Calculated properties

We ran r²SCAN+D4 on delta3-molybdenum mononitride and found that its volume is 10 Å³ per atom. In the lab, it shows a volume of 10.01 Å³/atom (diffraction).
When tetragonal cesium superoxide is calculated with PBE0, the spin moment of O is 0.31 μB.
When Ba2TbNbO6 (space group I4/m) (based on the r²SCAN-rVV10 crystal structure) is calculated with r2SCAN (remark: of the electrons alone, at long wavelengths), the refractive index is 2.12 and the birefringence is 0.0150.
When monoclinic ZrO2 (space group P21/c) is calculated with r²SCAN+D3, the elastic constant C33 is 226 GPa, the elastic constant C44 is 91.1 GPa and the elastic constant C66 is 134 GPa.
We ran LDA on lithium tungsten oxide (space group R-3) and found that its volume is 13 Å³ per atom. When it is measured, the volume is 13.61 Å³/atom (diffraction).
We ran B3LYP on Tl2BiP2S7 (space group C2/c) (remark: it relaxed far from the starting structure) and found that its volume is 31 Å³ per atom. In experiments on it, the volume is 25.30 Å³/atom (175 K, diffraction).
We ran RPBE on trirutile cobalt antimonate and found that its volume is 12 Å³ per atom. As measured, it has a volume of 11.14 Å³/atom (diffraction).
When yttrium platinum antimonide (space group F-43m) is calculated with HSE06+D3, the calculated band gap is 0.9 eV. Experimentally, it has a band gap of 0.16 eV (high-temperature resistivity).